Simulation summary

When LiSrIn4 in Immm is calculated with r2SCAN, from the Fermi surface, the average unscreened plasma frequency is 4.15 eV.

We ran r2SCAN, from the Fermi surface on hexagonal Ni2SbTe in P-6m2, #187 and found that its average unscreened plasma frequency is 5.42 eV.

We ran r2SCAN, from the Fermi surface on LaTi4N6 in Cmcm and found that its average unscreened plasma frequency is 2.50 eV.

When orthorhombic Sc3OsC4 in Immm, #71 is calculated with r2SCAN, from the Fermi surface, the average unscreened plasma frequency is 3.55 eV.

We ran r2SCAN, from the Fermi surface on NbV2C in Cmmm and found that its average unscreened plasma frequency is 3.95 eV.

When rhombohedral HfTaC2 in R-3m, #166 is calculated with r2SCAN+rVV10, from the Fermi surface, the average unscreened plasma frequency is 6.45 eV.

When orthorhombic rhodium monosilicide is calculated with r2SCAN, from the Fermi surface, the average unscreened plasma frequency is 2.51 eV. Experimentally, RhSi (P213) has a plasma energy of 1.39 eV (Drude fit to the optical conductivity from reflectivity).

When cubic GaTa4Te4Se4 in F-43m, #216 is calculated with r2SCAN+rVV10, from the Fermi surface, the average unscreened plasma frequency is 0.63 eV.

We ran r2SCAN, from the Fermi surface on tetragonal W2AlSi3 in P4mm, #99 and found that its average unscreened plasma frequency is 3.57 eV.

When hexagonal Hf5Si3N in P63/mcm, #193 is calculated with r2SCAN, from the Fermi surface, the average unscreened plasma frequency is 2.80 eV.

When BaPt in P63/mmc is calculated with r2SCAN, from the Fermi surface, the average unscreened plasma frequency is 2.36 eV.

We ran r2SCAN, from the Fermi surface on orthorhombic LiSrTl4 in Cmcm, #63 and found that its average unscreened plasma frequency is 4.52 eV.

When tetragonal Sr2Ta5O9 in P4/mmm, #123 is calculated with r2SCAN, from the Fermi surface, the average unscreened plasma frequency is 3.18 eV.

When Sc2InC in P63/mmc is calculated with r2SCAN, from the Fermi surface, the average unscreened plasma frequency is 4.03 eV.

When B20 manganese monogermanide is calculated with r2SCAN, from the Fermi surface, the average unscreened plasma frequency is 2.05 eV.

We ran r2SCAN, from the Fermi surface on 1T-zirconium(IV) telluride in P-3m1, #164 and found that its average unscreened plasma frequency is 2.23 eV.